DFT results

At the PBEsol level, Ag1 Ni1 (space group Pm-3m) shows a formation energy of 0.3 eV/atom. According to r²SCAN, CuAu-I ordered In0.5Ga0.5As has a mean lattice thermal conductivity at 300 K of 21.70 W/(m K), a lattice thermal conductivity across the c axis at 300 K of 22.32 W/(m K), a lattice thermal conductivity along the c axis at 300 K of 20.48 W/(m K) and a mean lattice thermal conductivity at 300 K with a single isotope of each element of 21.83 W/(m K). Experiment gives In0.5Ga0.5As (alloy, F-43m) a thermal conductivity of 0.05 W/(cm K) (polycrystal, lattice part, minimum of the alloy series). At the PET-OMat-S (machine-learned potential) level, Pd1 Rb2 Se1 Te1 (space group Imm2) shows a bulk modulus of 23 GPa. At the CHGNet 0.3.0+D3(BJ) (machine-learned potential) level, F1 Ga1 S1 (space group R3m) (at 8 GPa) shows a lowest optical phonon at the zone centre (negative if imaginary) of 54.34 cm⁻¹. According to OFR2, F6 Sc1 V1 (space group Fm-3m) has a formation energy of -3.4 eV/atom. According to B1WC, silicon dioxide (space group P6_322) (+2.4% uniaxial strain along [0001]) has a calculated smallest direct gap of 7.299 eV, an energy relative to the unstrained cell of 6.414 meV/atom and a uniaxial stress, positive in tension of 5.409 GPa. Measurements on unstrained SiO2 (P42/mnm) find an optical gap of 8.75 eV (single crystal, 290 K, optical absorption threshold). According to TASK, Ba4 S5 Se3 Si2 (space group P1) (remark: doubtful) has a hole mass (harmonic mean over directions) of 0.616 m_e. At the SCAN level, MgVFe4 (space group F-43m) (on the lattice of MgTiFe4) (remark: doubtful) shows a net magnetic moment of 1.2 μB/atom. At the PET-OMAD-S (machine-learned potential) level, Mg1 Rh1 Zr2 (space group P4mm) (+1.5% uniaxial strain along [110]) shows an energy relative to the unstrained cell of 1.897 meV/atom and a uniaxial stress, positive in tension of 1.961 GPa. According to LDA, ordered AlP0.25Sb0.75 (space group R3m) has a calculated band gap of 0.4 eV. At the PBEsol level, Al1 C1 Ti3 (space group Pm-3m) shows a highest zone-centre vibration of the computed cell of 709.1 cm⁻¹, a Poisson's ratio (Hill average) of 0.227, a longitudinal speed of sound in a polycrystal of 8.486 km/s, a transverse speed of sound in a polycrystal of 5.042 km/s and an elastic Debye temperature of 686.4 K. Experiment gives it a Poisson's ratio of 0.25 (powder). According to HSE06, Hg1 Lu1 O1 S1 (space group Cmme) has a volume of 19 Å³/atom.